DFT results

According to rev-vdW-DF2, α-PbO (P4/nmm) (-1% biaxial strain in the (001) plane) has a strain energy Es of 1.477 meV per atom and a direction-averaged in-plane stress σip (positive for tension) of -1.090 GPa.
At the optB88-vdW level, W2Ta2CN3 (P3m1) (remark: doubtful: it includes the strain energy of another functional's geometry) shows a ΔEf of -0.59 eV per atom.
According to PET-OMat-S (machine-learned potential), AlCu3Ni (R3m) has a Voigt–Reuss–Hill shear modulus of 51.75 GPa, a Young's modulus E in the Hill approximation of 138.3 GPa, a single-crystal elastic constant C11 of 214.4 GPa, a single-crystal elastic constant C12 of 102.9 GPa, a single-crystal elastic constant C13 of 95.99 GPa and a single-crystal elastic constant C33 of 250.6 GPa.
At the GGA-PBEsol level, PdInSn2 (P-3m1) (+1.2% biaxial strain in the (10-10) plane) shows a c lattice constant of 5.487 Å, a crystallographic density Dx of 8.033 g/cm^3, a nearest-neighbor distance averaged over all atoms of 2.755 Å, a distance from palladium to the closest atom in its first coordination shell of 2.744 Å, a distance from palladium to the furthest atom in its first coordination sphere of 2.783 Å and an out-of-plane strain normal to (10-10) of -1.536 %.
At the GGA-PBEsol level, GaInAl2O6 (P-6m2) shows an average electron effective mass of 0.27 m₀.
At the vdW-DF level, RuTiSr2O6 (I4/m) shows a V/N of 12.7 A^3/atom.
According to GGA-PBE, Ba2ZrPbO6 (P4/mmm) (on the lattice of Ba2TiPbO6) has a nearest-neighbor distance averaged over all atoms of 2.257 Å and a mean bond length between the Zr site and its 6 nearest neighbours of 2.084 Å.
At the mBJ level, TiHfPb2O6 (Fm-3m) (-2.4% [110] uniaxial strain) shows a theoretical direct gap Eg,dir of 3.188 eV.
According to MACE-MPA-0 (machine-learned potential), Pb2RuNbO6 (P4/mmm) (+2% biaxial strain in the (001) plane) has a V/N of 13.8 A^3/atom.
According to GGA-PBEsol, SrSi6N8 (Imm2) has a V/N of 11.8 A^3/atom. Experiment gives it a volume of 11.64 Å³/atom (diffraction).
According to MACE-MPA-0 (machine-learned potential), ZnSiN2 (P3m1) (at a pressure of 3 GPa) has a lowest q = 0 optical phonon frequency ν_opt (minus sign if imaginary) of 160.8 cm-1.
At the PET-MAD-S 1.6 (machine-learned potential) level, PtPdSi (Amm2) (-0.8% biaxial strain in the (001) plane) shows a strain energy Es of 0.872 meV per atom and a direction-averaged in-plane stress σip (positive for tension) of -1.192 GPa.
At the LDA level, orthorhombic PtSi (Pnma) shows a V/N of 14.7 A^3/atom. Experimentally, PtSi (Pnma) has a volume of 14.95 Å³/atom (diffraction).
According to SevenNet-0 (machine-learned potential), VHfSe4 (Pc) has a ΔEf of -0.85 eV per atom.
According to r²SCAN, SrPbSn2O6 (P4/mmm) has a ΔEf of -2.00 eV per atom.
According to GGA-PBEsol, B3NP2 (Imm2) (under biaxial strain of +3% in the (100) plane) has a unit-cell edge length a of 2.972 Å, a lattice parameter b of 9.282 Å, a c lattice constant of 4.362 Å, a crystallographic density Dx of 2.992 g/cm^3, a nearest-neighbor distance averaged over all atoms of 1.742 Å and a distance from nitrogen to the closest atom in its first coordination shell of 1.611 Å.
At the GW (G0W0@PBE) level, AlSb (F-43m) (under biaxial strain of +3% in the (111) plane) shows a theoretical direct gap Eg,dir of 1.549 eV. Experiment gives unstrained AlSb (F-43m) a smallest direct gap of 2.22 eV (300 K, optical).
At the HSE03 level, Na3AsSe3 (P213) (under biaxial strain of +2.4% in the (001) plane) shows a theoretical VBM–CBM gap of 2.66 eV.
According to GGA-PBEsol, GeSi6C (Pm) (+2.4% uniaxial strain along [010], other dimensions held) has an electronic density of states near the Fermi level (within about 0.2 eV) of 0.088 states/eV per atom, a strain energy Es of 5.227 meV per atom and a uniaxial tensile stress (negative in compression) of 4.104 GPa.
At the r²SCAN level, ZnMgO2 (R3m) (-2.25% biaxial strain parallel to (10-10), zero out-of-plane strain) shows an average electron effective mass of 0.28 m₀.
At the GGA-PBE level, TiAgK2F6 (Fm-3m) (remark: doubtful: the average over energy may be far from the value at the Fermi level itself, and can even change the other way) shows an electronic density of states near the Fermi level (within about 0.2 eV) of 1.010 states/eV per atom.
At the GGA-PBEsol level, AlTlPAs (Pmn21) shows a lowest q = 0 optical phonon frequency ν_opt (minus sign if imaginary) of 17.90 cm-1.
According to GGA-PBE, ScCuO2 (P-6m2) (at a pressure of 7.5 GPa) has a V/N of 11.9 A^3/atom. When ScCuO2 (P63/mmc) at ambient pressure is measured, the volume is 12.77 Å³/atom (100 K, diffraction).
At the GGA-PBE level, NbYSe4 (Cmc21) (at a pressure of 1.5 GPa) shows a unit-cell edge length a of 4.916 Å, a lattice parameter b of 18.02 Å, a c lattice constant of 6.695 Å, a crystallographic density Dx of 5.573 g/cm^3, a nearest-neighbor distance averaged over all atoms of 2.602 Å and a mean bond length between the Nb site and its 6 nearest neighbours of 2.550 Å.